First-principles data

compound	space group	system	expt.	method	remark	result
trigonal Sb₃AlN₂As₂	P3m1	-	-	DFT (r2SCAN)	-	ΔEf 0.01 eV/atom
orthorhombic SbB₃N₄	Amm2	-	-	MS1	-	near-Fermi-level density of states (DOS, window half-width ≈ 0.2 eV) 0.091 states/eV per atom
tetragonal CsBe₄As₃	P4/mmm	-	-	mBEEF	-	electron band mass 0.25 m_0
Sc3In3SnSe8	R-3m	at 4 GPa	-	DFT-PBEsol	-	volume 23.5 Å³/atom
monoclinic SrMg₅Pb₂O	Cm	-	-	DFT (r2SCAN)	-	volume 22.4 Å³/atom
monoclinic Cu₆Si₂O₇	C2/m	-	-	MACE-MPA-0 (machine-learned potential)	-	ΔEf -1.31 eV/atom
tetragonal Co₃GeO₄	I4̄2m	-	-	DFT (r2SCAN)	-	theoretical density 5.638 g/cc; average nearest-neighbor distance 1.872 Å; unit-cell edge length a 4.517 Å; c lattice constant 9.048 Å; ⟨d⟩ from the Co site to its 4 NNs 2.022 Å
tetragonal Ti₂Fe₃Al	P4/mmm	-	-	DFT-PBEsol	-	near-Fermi-level density of states (DOS, window half-width ≈ 0.2 eV) 0.961 states/eV per atom
monoclinic ZnSnAs₂	Cm	-	-	DFT (r2SCAN)	-	near-Fermi-level density of states (DOS, window half-width ≈ 0.2 eV) 0.031 states/eV per atom
cubic WMg₆	Fm3̄m	-	-	MS-PBEl	-	ΔEf 0.39 eV/atom
orthorhombic Tl₂O₂ClBr	Pmm2	-	-	vdW-DF-C09	-	computed E_gap 0.79 eV
monoclinic C₆H₂F₄	P2₁/c	at p = 8 GPa	C6H2F4 (P21/c) at ambient pressure: volume = 11.81 Å³/atom (173 K, diffraction)	r2SCAN+D3(BJ)	-	volume 8.4 Å³/atom
Sb₂S₃	-	ultrathin sheet, uniaxial strain εxx = +0.8%, x ∥ shortest lattice vector	-	DFT (r2SCAN)	-	E_strain 0.309 meV/atom; σ2D (uniaxial, tensile positive) 0.309 N/m
triclinic CuGaClBr₃	P1	-	-	PBEsol+D3	doubtful: it includes the strain energy of another functional's geometry	ΔEf -0.88 eV/atom
tetragonal Ti₂MnRh₂PdGa₂	P4̄m2	-	-	HSE12+SOC	-	computed E_gap 0.00 eV
cubic KNbO₃	Pm3̄m	+0.5% strain applied along the [001] axis	-	DFT-PBEsol	-	median photon energy of the optical transitions 5.052 eV; E_strain 0.334 meV/atom; σ (uniaxial, tension positive) 1.913 GPa